Compound	Space group	Case	Functional	Result	observed
MgCu2SiS4	Pmn21	-	r2SCAN	theoretical widest gap in the density of states around E_F 2.216 eV; theoretical energy separation between the highest filled and lowest empty states 2.216 eV	band gap 3.2 eV (powder, UV/Vis/NIR diffuse reflectance)
Nb5Pd2	I4/mmm	-	r2SCAN+SOC	theoretical band-gap energy 0.00 eV	-
fcc Co	-	Ca_Co defect, 1 out of 27	PBEsol	density of states within about 0.4 eV of the Fermi energy 1.072 states/eV per atom; spin polarization P close to the Fermi level -60.19 %; maximum local spin moment 1.674 μ_B	-
chalcopyrite CdSiP₂ (110)	-	18.0 Å slab	HISS+SOC	theoretical minimum direct energy gap 2.178 eV	bulk CdSiP2 (chalcopyrite, I-42d): smallest direct gap 2.75 eV (300 K, electroreflectance)